With PET-OMat-S (machine-learned potential), we obtain for ZrGe₃Si₂N₈ (R3̄m, #166) (remark: without LO-TO splitting) a highest zone-center phonon of 854 cm⁻¹. Calculations on AlB₆N₄P₃ (R3m, #160) (biaxial ε∥ = +3%, (0001) plane) with DFT (r2SCAN) yield a lattice constant a of 3.035 Å, a lattice constant c of 50.47 Å, a density of 2.979 g/cm³, a mean distance to the nearest neighbour of 1.689 Å, a shortest distance from B to its first shell of neighbours of 1.518 Å and a longest distance from B to its first shell of neighbours of 1.948 Å. Calculations on Ti₃TaSn₂ (P3̄m1, #164) with PBEsol+SOC yield a density of states within about 0.2 eV of the Fermi level of 0.771 states/eV per atom. Calculations on CsLiPtF6 (P312) with DFT (PBEsol) (remark: doubtful) yield an electron effective mass of 4.45 electron masses. With DFT (PBEsol), we obtain for Sc₅Ga₃N₈ (R3̄m, #166) an elastic Debye temperature of 698.9 K. With DFT (r2SCAN), we obtain for SiC (Imm2) (-1.6% biaxial strain in the (100) plane) (remark: without LO-TO splitting) a highest zone-center phonon of 931 cm⁻¹. Measurements on unstrained SiC (3C (zinc blende), F-43m) find a highest zone-centre phonon of 797.5 cm⁻¹ (292 K, FTIR reflectance). Calculations on CdRhPdZn (F4̄3m, #216) with PET-MAD-S 1.6 (machine-learned potential) (remark: without LO-TO splitting) yield a highest zone-center phonon of 199 cm⁻¹. With hybrid DFT (HSE06), we obtain for MgTlF₃ (Pm3̄m, #221) (P = 4 GPa) a calculated smallest direct gap of 5.326 eV.